Calculated properties

1. ordered ZnTe0.25Se0.75 (Pmn2_1): r2SCAN+rVV10 average volume per atom 23.8 Å3/atom
2. ordered Mg0.2Hg0.8Te (I-4m2): HSEsol average volume per atom 33.8 Å3/atom
3. NaLiZnS2 (P3m1): r2SCAN+rVV10 average volume per atom 17.9 Å3/atom
4. rock-salt yttrium monosulphide (Fm-3m): r2SCAN average volume per atom 21.1 Å3/atom [experiment: volume = 20.65 Å³/atom (diffraction)]